{"compound": "calcium manganese carbide CaMnC", "space_group": "P42/nnm, No. 134", "method": "r2SCAN+rVV10", "volume [Å3/atom]": 17.3}
{"compound": "cadmium zinc chromium selenide Cd4Zn11CrSe16", "space_group": "I222, No. 23", "system": "(001) facet", "method": "r2SCAN", "surface energy γ [J/m2]": 0.53}
{"compound": "tantalum vanadium silicide Ta2V3Si3", "space_group": "Ibam, No. 72", "system": "(211) facet", "method": "r2SCAN", "vacuum work function [eV]": 4.38}
{"compound": "Ca3Ga3NbSi2O14", "space_group": "P321", "system": "neutral O vacancy, O-rich", "method": "HSE06", "ΔE_f [eV]": 4.75}
{"compound": "Cd3Se2S", "space_group": "Cc, No. 9", "method": "r2SCAN+rVV10", "G [GPa]": 15, "elastic modulus [GPa]": 41}
{"compound": "intermetallic TiWAl6", "space_group": "P4/mmm, No. 123", "method": "r2SCAN", "calculated bandgap energy [eV]": 0.00}
{"compound": "zirconium sulfide ZrS3", "space_group": "P21/m, No. 11", "method": "HSE06", "calculated smallest direct gap [eV]": 2.05, "lab value": "smallest direct gap 2.57 eV (ZrSe3 type, single crystal, E perpendicular to b, optical absorption)"}
{"compound": "YAlSi", "space_group": "Cmcm", "method": "r2SCAN", "G [GPa]": 69, "elastic modulus [GPa]": 166}
{"compound": "ScPd7Si2", "space_group": "I4/mmm", "system": "(101) surface", "method": "r2SCAN", "surface energy γ [J/m2]": 1.62}
{"compound": "AgCd2GaTe2S2", "space_group": "Cm, No. 8", "system": "start: HSE06", "method": "GW (G0W0@HSE06)", "calculated bandgap energy [eV]": 0.98}
{"compound": "Cu2GaAlO4", "space_group": "P-3m1", "method": "r2SCAN", "formation energy from the elements [eV atom⁻¹]": -1.89}
{"compound": "yttrium germanide Y2Ge", "space_group": "Pnma, No. 62", "system": "(100) facet", "method": "r2SCAN", "r²SCAN adsorption energy E_ads of molecularly adsorbed CH4 [eV]": -0.31}
{"compound": "Rb4TlBi(IO3)10", "space_group": "C2, No. 5", "method": "r2SCAN", "volume [Å3/atom]": 17.3}
{"compound": "FeRu", "space_group": "Pm-3m", "system": "(001) surface", "method": "r2SCAN", "vacuum work function [eV]": 4.17}
{"compound": "strontium niobium oxide SrNb2O6", "space_group": "Pbcn, No. 60", "method": "r2SCAN", "volume [Å3/atom]": 13.4, "lab value": "SrNb2O6 (P21/c): volume 13.18 Å³/atom (diffraction)"}
{"compound": "zirconium nitride Zr4N5", "space_group": "C2/m, No. 12", "method": "r2SCAN", "formation energy from the elements [eV atom⁻¹]": -1.84}